DFT results

Task: estimate the r²SCAN result for Y2OSe2 (space group Pnma).
Answer: volume per atom 22.0 Å^3/atom

Q: What does r²SCAN give for Th2MnIr2 (space group Immm, No. 71)?
A: The volume per atom is 21.7 Å^3/atom.

Q: What does r²SCAN give for YThBeAl2Si3 (space group P3m1, No. 156)?
A: The volume per atom is 19.6 Å^3/atom.

Q: What does r²SCAN give for K4Li4Mo3Se7 (space group Fm-3m, No. 225)?
A: The volume per atom is 23.8 Å^3/atom.

Task: estimate the r²SCANh result for Ag15ZnSiP15N32 (space group I-4).
Answer: volume per atom 10.9 Å^3/atom

Task: estimate the r²SCAN result for Cd5Sn3Ge2N10 (space group Pna21).
Answer: volume per atom 14.6 Å^3/atom

Task: estimate the r²SCAN+rVV10 result for Cs4Ta2Ni3Zn2As7 (space group P-4m2, No. 115).
Answer: volume per atom 24.7 Å^3/atom

Task: estimate the r²SCAN result for NaRh2Sn2 (space group P4/mbm).
Answer: volume per atom 18.3 Å^3/atom

Task: estimate the r²SCAN+U result for Mn3Si2O(PO4)6 (space group P-31c, No. 163).
Answer: volume per atom 13.0 Å^3/atom

Q: What does r²SCAN give for CaGa2Te4 (space group I-4, No. 82)?
A: The volume per atom is 34.3 Å^3/atom.

Q: What does r²SCAN give for Hf3ReOsHg2 (space group Cmcm, No. 63)?
A: The volume per atom is 19.2 Å^3/atom.

Q: What does r²SCAN+rVV10 give for CrB2O6 (space group I-42m, No. 121)?
A: The volume per atom is 14.2 Å^3/atom.

Q: What does rev-vdW-DF2 give for WMoS4 (space group Pmma, No. 51)?
A: The volume per atom is 18.0 Å^3/atom.

Q: What does r²SCAN give for FeNi12OsZn2 (space group P4/mmm)?
A: The volume per atom is 11.1 Å^3/atom.

Task: estimate the r²SCAN+rVV10 result for AlZr3Si2Te3 (space group Pmmn, No. 59).
Answer: volume per atom 21.4 Å^3/atom

Task: estimate the r²SCAN result for Sc27GeN24 (space group P4/mmm, No. 123).
Answer: volume per atom 12.2 Å^3/atom

Task: estimate the r²SCANh result for Zn8Al7GeSiP7S8 (space group R3m, No. 160).
Answer: volume per atom 20.2 Å^3/atom

Q: What does r²SCAN give for La2Cu2Se3S (space group P21, No. 4)?
A: The volume per atom is 22.6 Å^3/atom.

Task: estimate the r²SCAN result for CaLa2Pd2 (space group R-3, No. 148).
Answer: volume per atom 27.5 Å^3/atom

Task: estimate the r²SCAN result for Pt5Ge2 (space group C2/c, No. 15).
Answer: volume per atom 16.2 Å^3/atom

Task: estimate the r²SCAN result for HfNbO4 (space group P21212, No. 18).
Answer: volume per atom 12.1 Å^3/atom

Task: estimate the r²SCAN result for Fe5GeSi2 (space group Cmcm, No. 63).
Answer: volume per atom 12.0 Å^3/atom

Task: estimate the r²SCAN+rVV10 result for cupric sulfide (CuS) (space group Pbca, No. 61).
Answer: volume per atom 15.1 Å^3/atom
In experiments on CuS (P63/mmc), the volume is 17.04 Å³/atom (diffraction).

Q: What does r²SCAN give for TaTcC2 (space group Imm2, No. 44)?
A: The volume per atom is 10.6 Å^3/atom.

Task: estimate the r²SCAN result for Sc3HfN (space group P63/mmc, No. 194).
Answer: volume per atom 18.9 Å^3/atom

Task: estimate the GGA-PBEsol result for Ca5Y4Ge10 (space group Cmmm, No. 65).
Answer: volume per atom 22.8 Å^3/atom

Task: estimate the r²SCAN result for K4CaI6 (space group R-3c).
Answer: volume per atom 43.2 Å^3/atom

Q: What does r²SCAN+rVV10 give for CaSc7In8HTe16 (space group P1) (no spin)?
A: The volume per atom is 28.9 Å^3/atom.

Q: What does GGA-PBEsol give for Zr2TaSi2 (space group P4/mbm, No. 127)?
A: The volume per atom is 17.2 Å^3/atom.

Task: estimate the r²SCAN result for triiron silicide (Fe3Si) (space group Pm-3n, No. 223).
Answer: volume per atom 11.6 Å^3/atom
In experiments on Fe3Si (Fm-3m), the volume is 11.34 Å³/atom (diffraction).

Q: What does r²SCAN give for TaSbO4F2 (space group P-1, No. 2)?
A: The volume per atom is 13.8 Å^3/atom.

Task: estimate the r²SCAN0 result for Mg8WO4(SO4)7 (space group Cm, No. 8).
Answer: volume per atom 11.3 Å^3/atom